First-principles data

At the r2SCAN meta-GGA level, cubic perovskite LaO₃Ti (ε_biax = +1.2% in the (001) plane) shows a crystal density of 6.304 g/cm3, an average nearest-neighbor distance of 2.133 Å, a shortest La–neighbor distance in the first coordination shell of 2.786 Å, a longest La–X distance (X = first-shell neighbor) of 2.816 Å and a strain along the (001) plane normal of -0.966 %. At the MACE-MPA-0 (machine-learned potential) level, orthorhombic AlBGaSb₃ (C222₁) (remark: without LO-TO splitting) shows a highest optical phonon frequency at Γ of 401 cm-1. According to PBE+D3(BJ), cubic HgO₂ (mercury oxide) (Pa-3) has an atomic volume of 14 Å³ per atom. In the lab, HgO2 (Pbca) shows a volume of 14.62 Å³/atom (diffraction). According to revPBE, tetragonal GaAlSb₂ (gallium aluminum antimonide) (P-4m2) has a calculated VBM–CBM gap of 0.4 eV.